## rocksalt ZrN, (001) in-plane biaxial strain of +3%
DFT (r2SCAN) results
average volume per atom: 12.6 Å3/atom
lab value: unstrained ZrN (Fm-3m): volume = 11.99 Å³/atom (diffraction)